Computed values

Calculations on Ga$_{3}$AlS$_{4}$Cl$_{4}$ (space group No. 8) with HSE06+D3 yield a calculated E$_{g}$ (direct) of 4.623 eV.
With rev-vdW-DF2, we obtain for NdTe$_{3}$ (neodymium tritelluride) (space group No. 63) a total magnetic moment per atom of 0.76 μ_B/atom.
Calculations on Ba2Cu2NiO2Se2 (space group I4/mmm) with AM05 (remark: doubtful: it includes the strain energy of another functional's geometry) yield a formation energy per atom of -1.22 eV/atom.
Calculations on rock-salt cobalt mononitride with rSCAN yield a DOS near E$_{F}$ (about ±0.2 eV) of 0.880 states/eV per atom, an average Fermi velocity of 2.390 10⁵ m/s and a max. atomic spin moment m$_{s}$ of 0.000 μB.
With r2SCAN, we obtain for Zr3N4 (space group Pnma) a V/N of 12.4 Å^3/atom. When Zr3N4 (I-43d) is measured, the volume is 10.94 Å³/atom (diffraction).
With PET-OMat-S (machine-learned potential), we obtain for VLiCs$_{2}$I$_{6}$ (space group No. 164) an elastic modulus C$_{11}$ of 17.55 GPa, an elastic modulus C$_{12}$ of 6.32 GPa, an elastic modulus C$_{13}$ of 1.04 GPa, an elastic modulus C$_{33}$ of 20.10 GPa and an elastic modulus C$_{44}$ of -0.16 GPa.
Calculations on ErOH (space group No. 216) with LDA (VWN) yield a max. atomic spin moment m$_{s}$ of 2.812 μB.
Calculations on Mg4ZnSe5 (space group R-3m) with BEEF-vdW (remark: doubtful: it includes the strain energy of another functional's geometry) yield a formation energy per atom of -1.06 eV/atom.